DFT results

At the r2SCAN level, rhombohedral Mo2W5 (R-3m, No. 166) shows a density of 16.65 g/cm³, a mean distance to the nearest neighbour of 2.738 Å, a lattice constant a of 4.475 Å, a lattice constant c of 19.17 Å and a mean distance from the Mo site to its 14 nearest neighbours of 2.921 Å.
At the PBEsol level, orthorhombic PtAuCuIn (F222, No. 22) shows a computed band gap of 0.00 eV.
At the r2SCAN level, orthorhombic WO3 (tungstic oxide) (Pbcm, No. 57) (ε_[100] = -0.75%, uniaxial) shows a computed smallest direct gap of 1.762 eV. In experiments on unstrained WO3 (P21/c), the smallest direct gap is 3.5 eV (direct optical gap, photoelectrochemical).
At the HSE06 level, tetragonal Cu5InTe (P4/mmm, No. 123) shows a computed band gap of 0.00 eV.
According to LDA, monoclinic LaAl (P21/m, No. 11) has a computed band gap of 0.00 eV. Experiment gives LaAl (Cmcm) a band gap of 0 eV (a metal, no gap).
At the HSE06 level, orthorhombic Ti2TaMo3 (Cmmm, No. 65) (ε_[100] = +1%, uniaxial) shows a density of states within about 0.2 eV of the Fermi level of 1.200 states/eV per atom.
According to rVV10, orthorhombic V2HfWS8 (Pmm2, No. 25) has a lowest optical phonon at the zone centre (negative if imaginary) of 21.71 cm⁻¹.
According to MS-PBEl, Hf4CuZnN2 (P-6m2) has a formation energy of -0.86 eV per atom.